Task: estimate the r2SCAN meta-GGA result for double perovskite Cs2NaBiBr6.
Answer: energy of formation -1.57 eV/atom

Task: estimate the r²SCAN+rVV10 result for the (311) surface of TiVRe2 [Fm-3m].
Answer: surface energy 3.91 J/m2

Task: estimate the HSE06 hybrid DFT result for the complex of one Mg impurity and an adjacent vacancy (CN = 4 vacant site) in polar-phase HfO2 with Δμ(O) = −4.5 eV.
Answer: depth of the first electron 1.93 eV, optical depth of the first electron 3.24 eV and correlation energy U 0.277 eV

Task: estimate the an estimate of Eu²⁺'s light (r²SCAN+U ΔSCF and a learned potential's force constants, scaled to measurement) result for monoclinic NaBaThF7 [P21/m, monoclinic].
Answer: estimated energy of Eu²⁺'s 5d-4f emission 3.09 eV

Q: What does r2SCAN meta-GGA give for tetragonal YUSi [P4/nmm, tetragonal]?
A: The net moment is 0.22 μB/atom.

Task: estimate the HSE06 hybrid DFT result for UOTe [P4/nmm].
Answer: volume 20.0 Å³/atom
Experimentally, it has a volume of 20.12 Å³/atom (diffraction).

Q: What does r2SCAN meta-GGA give for interstitial H (H_i) in orthorhombic TiMoB4 [Immm, orthorhombic]?
A: The binding energy of one added H atom is -2.11 eV, the volume that one added H atom takes up is 2.7 Å³ and the change of the cell's net moment with one H atom added is 0.00 μB.

Q: What does r2SCAN meta-GGA give for hexagonal LaPd3Al2 [P6/mmm, hexagonal]?
A: The calculated band gap is 0.00 eV.

Task: estimate the drift-diffusion with the PBEsol/HSE06 barrier result for HfN/HfO2 (2.6 nm)/SiO2 (0.5 nm) with 2 C and 1 N in the oxygen plane and 2 vacant site(s) in the second plane.
Answer: threshold voltage -0.123 V

Q: What does our DFT code (r²SCAN) give for NiO/MgO/Pd(100) under 2% tensile strain?
A: The work function is 4.08 eV, the ordering energy is 113 meV, the film's stress is -3.71 N/m and the work of separation is 0.986 J/m².

Q: What does r2SCAN meta-GGA give for orthorhombic K4ZnO3 [Aea2, orthorhombic]?
A: The net moment is 0.00 μB/atom.

Q: What does VASP (PBE) give for NV⁻ in 3C-SiC with side Ge and back Sn at (+2, +0.8, 0)% strain?
A: The zero-field splitting D is 1485 MHz, the contact coupling a of ¹³C at C1 is 70.7 MHz and the dipolar coupling b of ¹³C at C1 is 21.6 MHz.

Task: estimate the r2SCAN meta-GGA result for trigonal HfCu2P2 [P-3m1, trigonal].
Answer: energy of formation -0.72 eV/atom

Q: What does our DFT code (PBE) give for the Pt(111) surface under −2% strain at 170 °C and 1000 Pa (remark: counted from water less hydrogen)?
A: The energy of adsorbed O is 1.36 eV.

Q: What does DFT (PBEsol) give for C-face 3C-SiC(111) terminated with 1/3 CN, 1/3 H and 1/3 SiH3 under +2.2% strain (remark: counted from the hydrogen-terminated face)?
A: The added surface stress is -0.749 N/m.

Task: estimate the HSE06 hybrid DFT result for Zn2GeSe4 [I-4].
Answer: calculated band gap 2.05 eV

Task: estimate the RPBE result for a (10-11) slab of hexagonal YPtP [P-6m2, hexagonal].
Answer: adsorption energy of C by RPBE 2.68 eV, adsorption energy of CH3 by RPBE 0.36 eV and adsorption energy of C less that of CH3 by RPBE 2.32 eV

Q: What does r²SCAN+rVV10 give for K2HoCl5 [Pnma]?
A: The volume is 25.7 Å³/atom.

Q: What does r²SCAN+U, scaled to measurement give for tetragonal BaZnF4 [I41/a, tetragonal]?
A: The energy of Mn²⁺'s emission from r2SCAN+U is 2.04 eV.

Task: estimate the DFT (PBE) result for the (011) surface of RbNi3S3 [Fmmm].
Answer: surface energy 0.33 J/m2

Task: estimate the r²SCAN+rVV10 result for orthorhombic Cs3(HF2)2I [Amm2, orthorhombic] (spin-unpolarized).
Answer: density 4.29 g/cm³ and cohesive energy 3.50 eV/atom

Task: estimate the r²SCAN+rVV10 result for monoclinic ZrSnO4 [P2/c, monoclinic].
Answer: density-of-states mass of the electrons 1.49 mₑ, electron mass in the lightest direction 0.67 mₑ, electron mass in the heaviest direction 1.56 mₑ, electrons' distance to the next band at their edge 0.74 eV, density-of-states mass of the holes 4.39 mₑ and hole mass in the lightest direction 2.24 mₑ

Task: estimate the r2SCAN meta-GGA result for a (0001) slab of rhombohedral NaLa2H2S2 [R-3m, rhombohedral].
Answer: work function 1.73 eV

Q: What does r2SCAN meta-GGA give for Sr3SiO5 [I4/mcm]?
A: The energy of formation is -3.21 eV/atom.